DFT results

We ran PBE+D3(BJ) on monoclinic SnTaSe4 (P2/m) and found that its volume is 24.2 Å³ per atom.

We ran r²SCAN on a sheet of trigonal ordered GaTe0.5Se0.5 (P3m1) (2 layers) and found that its calculated band gap is 1.34 eV. As measured, GaTe0.5Se0.5 (alloy, monoclinic, C2/m) has a band gap of 1.8 eV (nanostructure, photoluminescence).

When the (110) surface of TaNbRu2 (P4/mmm) (4.3 Å film) is calculated with GGA-PBE, the density of states within about 0.2 eV of the Fermi level is 0.971 states/eV per atom.

When Pd_Ir in A15 IrNb3 (1 in 8) is calculated with GGA-PBEsol, the density of states within about 0.4 eV of the Fermi level is 0.794 states/eV per atom.

We ran optB88-vdW on a sheet of Bi2Te3 (R-3m) (2 layers) and found that its calculated smallest direct gap is 0.589 eV. Measurements on bulk Bi2Te3 (R-3m) find a smallest direct gap of 0.18 eV.

When a sheet of monoclinic ordered SnS0.5Se1.5 (P21/m) (3 layers) is calculated with PBE0@PBE, the calculated band gap is 2.14 eV.

We ran MACE-MPA-0+D3(BJ) (machine-learned potential) on trigonal ordered KSnAs0.5Sb0.5 (P3m1) and found that its shear modulus (Hill average) is 15.89 GPa, its Young's modulus (Hill average) is 40.59 GPa, its elastic constant C11 is 52.42 GPa, its elastic constant C12 is 21.09 GPa, its elastic constant C13 is 20.82 GPa and its elastic constant C33 is 43.63 GPa.

When α-SnO (P4/nmm) is calculated with DFT-LDA, the density of states within about 0.2 eV of the Fermi level is 0.050 states/eV per atom.

We ran r2SCAN+rVV10 on the (001) facet of rock-salt YS (Fm-3m) (11.1 Å film) (remark: doubtful: it includes the strain energy of another functional's geometry) and found that its surface energy is 0.88 J/m².

When WMoSe2S2 (P3m1) is calculated with MACE-MPA-0+D3(BJ) (machine-learned potential), the bulk modulus is 58 GPa.

We ran PET-MAD-S 1.6 (machine-learned potential) on InHCl2 (P4/mmm) and found that its volume is 24.1 Å³ per atom.

When Ba2ZrRuO6 (C2/m) is calculated with GGA-PBE, the formation energy is -2.41 eV per atom.

We ran r²SCAN on the (100) facet of orthorhombic SnNiAg2 (Pmn21) (4.6 Å film) (remark: doubtful: it includes the strain energy of another functional's geometry) and found that its surface energy is 0.77 J/m².

We ran GGA-PBE on a neutral Se-on-Te antisite in a sheet of WSeTe (36-atom cell, from the pure elements) (remark: doubtful: it includes the strain energy of another functional's geometry) and found that its formation energy is -0.96 eV.

When ScInO3 (R3c) is calculated with SevenNet-l3i5 (machine-learned potential), the volume is 12.6 Å³ per atom.

When the (100) facet of monoclinic AlIn2Cu3O6 (C2/m) (10.1 Å film) is calculated with r2SCAN+rVV10, the ionization energy is 4.99 eV.

We ran DFT-LDA on a sheet of monoclinic GaCuI4 (C2/m) (1 layer) and found that its cleavage energy is 0.14 J/m².

We ran HSE06@PBE on monoclinic ordered InTe0.5Se0.25S0.25 (Cm) (remark: doubtful: a single step from semilocal orbitals may not be sound here) and found that its calculated smallest direct gap is 0.584 eV.

We ran PET-MAD-S 1.6 (machine-learned potential) on the (100) facet of monoclinic ordered Zr0.2Ti0.8N (C2/m) (4.4 Å film) and found that its surface energy is 2.97 J/m².

We ran GGA-PBE on the (11-20) facet of trigonal MgBeO2 (P3m1) (6.1 Å film) and found that its ionization energy is 5.60 eV.

When orthorhombic ordered AlP0.5Sb0.5 (Pmn21) is calculated with HSE06@PBE, the calculated band gap is 1.15 eV.

We ran GGA-PBEsol on tetragonal Sn2Al2FeMn (P-4m2) and found that its formation energy is -0.11 eV per atom.

We ran GGA-PBE on the (11-20) surface of ScAlN2 (R-3m) (9.2 Å film) and found that its mean distance to the nearest neighbour is 1.996 Å, its distance between the film's outermost nuclei is 7.767 Å and its shortest distance between two atoms is 1.920 Å.

When orthorhombic ordered Cu3Sn0.5Si0.25Ge0.25 (Fmm2) is calculated with GGA-PBE, the density is 8.397 g/cm³, the mean distance to the nearest neighbour is 2.587 Å, the lattice constant a is 8.488 Å, the lattice constant b is 11.06 Å, the lattice constant c is 9.278 Å and the mean distance from Ge to its 12 nearest neighbours is 2.668 Å.